First-principles data

C<sub>19</sub>H<sub>14</sub>F<sub>6</sub>N<sub>2</sub> in P-1, at a pressure of 0.5 GPa | LDA | volume: 9.0 Å³ per atom [expt.: C19H14F6N2 (P-1) at ambient pressure: volume = 10.38 Å³/atom (90 K, diffraction)]
Hf6Ga2B in P4/mmm | r²SCAN | volume: 19.1 Å³ per atom